rhombohedral Na4SmTe8Tm3 (space group #166); r²SCAN+rVV10; electron mass (in the ab plane): 0.42 m_e; electron mass (along c): 0.70 m_e
monoclinic C14H16N14Zn (space group #12); r²SCAN+rVV10; distance to the next valence band: 0.02 eV
YNi2B2C (space group I4/mmm); r²SCAN; field gradient Vzz (Y): 6.95 ×10²¹ V/m²; field gradient's asymmetry (Y): 0.00; field gradient Vzz (Ni): 2.48 ×10²¹ V/m²; field gradient's asymmetry (Ni): 0.00; quadrupole coupling size (Ni): 9.73 MHz; highest NQR line (Ni): 4.86 MHz
HfTaAl2 (space group P4/mmm); r²SCAN; states at the Fermi level: 0.52 per eV per atom
rhombohedral AlInO6Sr3 (space group #167); HSE; calculated least direct gap: 4.62 eV; calculated band gap with spin-orbit coupling: 4.46 eV
K2Ru3O8 (space group C2/m); r²SCAN; mean Bader basin volume (K): 19.9 Å³; mean Bader basin volume (Ru): 10.9 Å³; mean Bader basin volume (O): 14.4 Å³
monoclinic ordered CoTe1.5Se0.5 (space group #12); r²SCAN+rVV10; interband ε2 (0.5 eV): 35; interband ε2 (0.75 eV): 28; interband ε2 (1 eV): 26; interband ε2 (1.25 eV): 23; interband ε2 (1.5 eV): 18; interband ε2 (2 eV): 19
orthorhombic CoO6V2 (space group #38); r²SCAN+U; electron density of states mass: 3.5 m_e; effective density of conduction states at 300 K: 1.7e+20 per cm³; distance to the next conduction band of its spin: 0.07 eV; hole mass: 3.4 m_e; hole density of states mass: 3.3 m_e; effective density of valence states at 300 K: 1.5e+20 per cm³
triclinic C6H7Cl2N (space group #2); r²SCAN+rVV10; volume: 10.4 Å³ per atom; vs observed: volume 10.85 Å³/atom (133 K, diffraction)
trigonal Al2Au2CaZn (space group #164); r²SCAN; states at the Fermi level per eV per atom of its element (Ca 3d): 0.33; states at the Fermi level per eV per atom of its element (Au 5d): 0.061; states at the Fermi level per eV per atom of its element (Zn 3d): 0.008; states at the Fermi level per eV per atom of its element (Al 3p): 0.38
tetragonal AgBaPdSb2 (space group #119); r²SCAN+rVV10; mean Bader charge (Ba): 1.30 e; mean Bader charge (Pd): -0.51 e; mean Bader charge (Ag): -0.16 e; mean Bader charge (Sb): -0.31 e
Sr2PtSn3 (space group Fmmm); r²SCAN; mean Bader charge (Sr): 1.43 e; mean Bader charge (Pt): -1.38 e; mean Bader charge (Sn): -0.49 e
CsCdVBr6 (space group C2); r²SCAN+U+rVV10; mean spins with what they induce (V): 2 μB
orthorhombic Br3IRb (space group #59); r²SCAN+rVV10; states at Fermi level with spin-orbit coupling: 0.10 per eV per atom
monoclinic Cl8Co3Tl2 (space group #12); HSE; calculated least direct gap: 3.73 eV; calculated band gap with spin-orbit coupling: 3.72 eV
Rb2O2 (space group Cmce); r²SCAN; volume: 22.0 Å³ per atom
Ba2AlAmO5 (space group P21); r²SCAN; electrons per atom (filled shells, Am 5f): 6.3; band centre from the valence band top (filled shells, Am 5f): -0.74 eV; electrons per atom (filled shells, O 2p): 5.1; band centre from the valence band top (filled shells, O 2p): -4.02 eV
rhombohedral Ca2GePd3 (space group #166); r²SCAN; shear modulus: 35.8 GPa; Young's modulus: 96.0 GPa; Poisson ratio: 0.34; density: 6.99 g/cm³; hydrostatic bulk modulus: 99.2 GPa; universal anisotropy index: 1.0
monoclinic FeNi8Pd3 (space group #6); r²SCAN; resistivity times mean free path along worst axis: 19.1 ×10⁻¹⁶ Ω m²; spin polarisation of current: 71 %
orthorhombic Au2GaPd3 (space group #65); r²SCAN; volume: 15.6 Å³ per atom
monoclinic C2Hf4O (space group #12); r²SCAN; nearest neighbours (Hf–C): 2.24 Å; nearest neighbours (Hf–O): 2.30 Å
Cu2MnI4 (space group P-42m); HSE; calculated least direct gap: 3.25 eV; calculated band gap with spin-orbit coupling: 3.12 eV
tetragonal CoRh2Sn (space group #139); r²SCAN; magnetisation: 0.55 T; spin polarisation at Fermi level: -21 %; vs observed: saturation moment per atom 0.61 μB
orthorhombic FMn2O3 (space group #38); r²SCAN+U; magnetic moment: 0.00 μB per atom
monoclinic Ag13As3I4O12 (space group #11); r²SCAN; electrons per atom (filled shells, O 2p): 5.0; band centre from the valence band top (filled shells, O 2p): -3.61 eV; electrons per atom (filled shells, I 5p): 5.3; band centre from the valence band top (filled shells, I 5p): -2.86 eV
triclinic C12H8F3N3O (space group #2); r²SCAN+rVV10; formation energy: -0.33 eV per atom
C12H20N10O6Zn (space group P-1); r²SCAN+rVV10; hole mass (at 6° from [011]): 8.2 m_e; hole mass (at 13° from [01−1]): 27 m_e
monoclinic GaIr2Sr2Zn3 (space group #8); r²SCAN; electrons per atom (filled shells, Ga 4p): 2.6; band centre from the Fermi level (filled shells, Ga 4p): -2.96 eV
monoclinic F5PbYb (space group #15); r²SCAN; mean Bader basin volume (Pb): 19.8 Å³; mean Bader basin volume (Yb): 11.4 Å³; mean Bader basin volume (F): 12.9 Å³
tetragonal Ca2La4O2Sb3 (space group #139); r²SCAN+rVV10; volume: 27.6 Å³ per atom
monoclinic BiCrI6Rb (space group #5); r²SCAN+U+rVV10 shifted to the HSE06 gap; refractive index at 589 nm (at 16° from c): 2.13; refractive index at 589 nm (at 14° from b): 2.22; refractive index at 589 nm (at 24° from a): 2.23
hexagonal InLa3Mg3Pd2 (space group #189); r²SCAN; interband ε2 (0.5 eV): 75; interband ε2 (0.75 eV): 51; interband ε2 (1 eV): 43; interband ε2 (1.25 eV): 34; interband ε2 (1.5 eV): 26; interband ε2 (2 eV): 20